DFT results

When Ag2 Mg3 Rh1 [P4/mmm, No. 123] is calculated with PBEsol, the density of states within about 0.2 eV of the Fermi energy is 0.300 states/eV per atom, the Hill shear modulus is 40.07 GPa, the E_VRH is 103.7 GPa, the C11 is 131.7 GPa, the C12 is 62.72 GPa and the C13 is 69.73 GPa.
When MgSiAs2 (I-42d) is measured, the band gap is 1.83 eV. When chalcopyrite magnesium silicon arsenide is calculated with DD-RSH-CAM, the calculated electronic band gap is 1.84 eV.
We ran PBEsol on B6 Ti2 V1 [P6/mmm, No. 191] and found that its bulk modulus B0 is 276 GPa.
We ran r²SCAN on In1 Ir2 Pb1 [P4/mmm, No. 123] (remark: without LO-TO splitting) and found that its maximum zone-center phonon frequency (no LO-TO splitting) is 175 cm-1.
When Al1 As2 In3 P1 Sb1 [Cm, No. 8] is calculated with PBEsol+D3(BJ), the excess enthalpy over a mechanical mixture of Cmm2 In3AlAs2Sb2 and Cmm2 In3AlAs2P2 is 14.23 meV atom⁻¹.
When F [Cmce] (at 2 GPa) is calculated with r2SCAN+D3(BJ), the minimum optical phonon frequency ω_min at the Γ point (imaginary modes negative) is 37.44 cm-1.
When As1 In6 P1 S4 [C2/m, No. 12] is calculated with r2SCAN+SOC, the density of states within about 0.4 eV of the Fermi energy is 0.272 states/eV per atom.
When Ca2 P4 Sr1 Zn2 [C2/m, No. 12] is calculated with PBEsol+D3(BJ) (remark: doubtful: it includes the strain energy of another functional's geometry), the formation energy is -0.88 eV per atom.
When Fe1 Na1 O6 Pb2 [R3, No. 146] is calculated with HSE06, the V/N is 13.3 Å3/atom.
We ran r²SCAN on AgZrZnSn [Pmmm] and found that its density is 8.339 g/cm³, its avg. NN distance rNN is 2.950 Å, its unit cell dimension a is 4.119 Å, its length of lattice vector b is 4.224 Å, its unit-cell parameter c is 4.384 Å and its avg. NN distance at the Ag site (12 neighbors) is 3.001 Å.
We ran RPA@r2SCAN on Au2 Cs2 K1 P2 Rb1 [Pm, No. 6] and found that its formation energy is -0.52 eV per atom.
We ran r²SCAN on Sr3Bi2 (tristrontium dibismuthide) [R-3, No. 148] and found that its formation energy is -1.12 eV per atom.
We ran PBEsol on Pd1 Pt8 [I4/mmm, No. 139] and found that its formation energy is -0.01 eV per atom.
When In1 Ni5 [P-62m, No. 189] is calculated with PBEsol, the density is 9.564 g/cm³, the avg. NN distance rNN is 2.486 Å, the unit cell dimension a is 4.460 Å, the unit-cell parameter c is 4.115 Å and the avg. NN distance at the Ni site (12 neighbors) is 2.552 Å.
We ran optB88-vdW on H2 I4 Na1 Rb1 [I222, No. 23] and found that its V/N is 35.1 Å3/atom.
We ran r²SCAN on Cd1 Cu2 Se5 Zn2 [R3m, No. 160] and found that its formation energy is -0.51 eV per atom.
When Al3 As1 P1 Sb1 [C222, No. 21] (-3% uniaxial strain along [010], other dimensions held) is calculated with PBEsol, the calculated electronic band gap is 0.82 eV.
We ran SevenNet-l3i5 (machine-learned potential) on Ag5 Al4 Zn3 [Cm, No. 8] (remark: doubtful: the cell and its end members may not have kept one structure) and found that its excess enthalpy over a mechanical mixture of Cmcm Ag2Al and Cmcm Zn2Al is -18.54 meV atom⁻¹.
We ran PBEsol on S1 Sc1 Zr1 [P4/nmm, No. 129] and found that its C33 is 84.85 GPa, its C44 is 46.15 GPa, its direction-averaged Drude plasma frequency is 3.521 eV, its Drude ħω_p (ab-plane component) is 4.053 eV, its bare c-axis plasma frequency ωp,c is 2.082 eV and its direction-averaged ρλ is 15.55 10⁻¹⁶ Ω m².
When Al2 In3 P4 Sb1 [Imm2, No. 44] (+0.8% uniaxial strain along [100]) is calculated with r²SCAN, the E(ε) − E(0) is 0.491 meV atom⁻¹ and the uniaxial tensile stress (negative in compression) is 0.782 GPa.
When Cu2 P5 Sb1 Ti4 [Fmm2, No. 42] is calculated with PET-OMAD-S (machine-learned potential), the transverse elastic wave velocity in the polycrystal is 3.375 km/s and the Debye temperature from elastic constants is 456.8 K.
When Al1 In5 Sb6 [P-4m2, No. 115] is calculated with LDA, the V/N is 32.8 Å3/atom.
When Cu6 S4 Se4 Sn1 Te1 [Imm2, No. 44] is calculated with PBEsol, the calculated electronic band gap is 0.00 eV.
When Hf1 Li2 Zr1 [P4mm, No. 99] is calculated with PBEsol, the V/N is 20.9 Å3/atom.
We ran HSE06 on Mo1 Nb1 Pt4 [Pmmm, No. 47] and found that its bulk modulus B0 is 290 GPa.
When Ag2 As2 La1 [P-3m1, No. 164] is calculated with r²SCAN, the density of states within about 0.2 eV of the Fermi energy is 0.589 states/eV per atom, the direction-averaged Drude plasma frequency is 4.118 eV, the Drude ħω_p (ab-plane component) is 4.146 eV, the bare c-axis plasma frequency ωp,c is 4.061 eV, the direction-averaged ρλ is 15.39 10⁻¹⁶ Ω m² and the bulk resistivity × MFP, basal plane is 15.64 10⁻¹⁶ Ω m².
When Hf6 Se3 Te1 [Amm2, No. 38] (+0.5% biaxial strain in the (001) plane) is calculated with r2SCAN+D3(BJ), the V/N is 22.2 Å3/atom.
When Al1 K1 S2 [I-42d, No. 122] is calculated with r²SCAN, the CBM effective mass is 0.33 m_e.
We ran HSE06 on La1 Nb1 O6 Sr2 [R-3, No. 148] and found that its calculated electronic band gap is 4.82 eV.
We ran PBEsol on CuAlO2 (copper aluminum oxide) [C2/m, No. 12] and found that its C44 is 38.30 GPa, its ν_VRH is 0.304, its longitudinal acoustic velocity (polycrystalline average) is 7.552 km/s, its transverse elastic wave velocity in the polycrystal is 4.011 km/s and its Debye temperature from elastic constants is 620.9 K.
When C1 N1 Si1 Zr1 [R3m, No. 160] (on the lattice of AlZrCN) is calculated with LDA, the calculated electronic band gap is 0.00 eV.
We ran r²SCAN on CsHO [Cmc21] (on the lattice of RbHO) and found that its minimum optical phonon frequency ω_min at the Γ point (imaginary modes negative) is 77.07 cm-1, its average high-frequency dielectric constant is 3.092 and its isotropically averaged refractive index n(λ → ∞) is 1.758.